NaCl-type zinc monoselenide by PBE => volume 19.5 Å³ per atom [experimental value: ZnSe (F-43m): volume = 22.76 Å³/atom (diffraction)]
Ca7MnPt2O12 in R32 by PBE+U => formation energy -2.62 eV per atom
In2S3 in R-3c by PBE => density 4.722 g/cm³, mean distance to the nearest neighbour 2.592 Å, lattice constant a 6.662 Å, lattice constant c 17.88 Å, mean distance from the In site to its 6 nearest neighbours 2.663 Å [experimental value: a = 6.561, c = 17.57 Å (diffraction); In2S3 (β, I41/amd): density = 4.63 g/cm³ (300 K)]
R8 germanium by r2SCAN => density of states within about 0.2 eV of the Fermi level 0.072 states/eV per atom
K₄NiCr₂O₆ in C2/m by PBE+U => largest spin moment on one atom 2.870 μB
CsKBr₂ in P3̄m1, biaxially strained by +1.5% in the (0001) plane by PBEsol => energy relative to the unstrained cell 1.125 meV/atom, mean in-plane stress, positive in tension 0.321 GPa
Sr₂HfNbO₆ in I4/m by PBEsol => volume 13.2 Å³ per atom
MoSeTe in P6̄m2, biaxially strained by -1% in the (0001) plane by rev-vdW-DF2 => volume 22.5 Å³ per atom
Ni2GeSi in Pmn21, +2% biaxial strain in the (010) plane by SCAN => calculated band gap 0.00 eV
FeGe₂SeTe₂ in P3m1 by MACE-MPA-0 (machine-learned potential) (remark: not the ground state) => lowest optical phonon at the zone centre (negative if imaginary) 43.21 cm⁻¹
HfZr₂MoC₂N₂ in Cm, biaxially strained by +1.5% in the (001) plane by MACE-MPA-0 (machine-learned potential) => volume 12.4 Å³ per atom
Ta₃NbO₁₀ in Pmm2, biaxially strained by +1.5% in the (001) plane by PBE => volume 13.0 Å³ per atom
cotunnite-type barium dichloride, biaxially strained by +0.75% in the (100) plane by PBEsol => static dielectric constant 10.4 [experimental value: unstrained BaCl2 (Pnma): static permittivity = 9.81 (298 K)]
BaCaHf₂O₆ in P4/mmm by PBE (remark: doubtful) => hole mass (harmonic mean over directions) 1.253 m_e
beta-copper(II) diphosphate in C2/m by PBEsol => formation energy -1.64 eV per atom
rubidium niobate (RbNbO₃) in Amm2, cell parameters taken from KNbO₃ by PBE0 => calculated smallest direct gap 4.688 eV
WMoS₃Te in P3m1, biaxially strained by -0.8% in the (0001) plane by r2SCAN => calculated smallest direct gap 1.429 eV
WMoSe₂Te₂ in P6̄m2 by PBE+D3(BJ) (remark: without LO-TO splitting) => highest zone-center phonon frequency 336 cm⁻¹
W₃MoTe₈ in P6̄m2 by HSE06@PBE => calculated smallest direct gap 1.437 eV
MnFeNi₆ in P4/mmm, biaxially strained by +0.5% in the (100) plane by MEAM (force field) => energy relative to the unstrained cell 0.419 meV/atom, mean in-plane stress, positive in tension 1.184 GPa
Zn2SnO4 in Pbam, +1% biaxial strain in the (001) plane, other dimensions held by HSE06@PBE => calculated band gap 2.88 eV
HfNbO₄ in Pmn2₁ by PBEsol => volume 19.8 Å³ per atom
HfZr₂TiO₈ in P4̄m2 by PBEsol => calculated smallest direct gap 2.280 eV
BP in Fm-3m by SevenNet-l3i5 (machine-learned potential) => energy relative to the zinc blende structure 1192 meV/atom